B3 AlAs / DD-RSH-CAM with spin-orbit coupling / calculated band gap: 2.14 eV; vs experiment: band gap 2.17 eV (300 K, indirect)
delafossite CuGaO2 / DFT-r2SCAN / bulk modulus: 175 GPa; vs experiment: bulk modulus 202 GPa (delafossite, powder)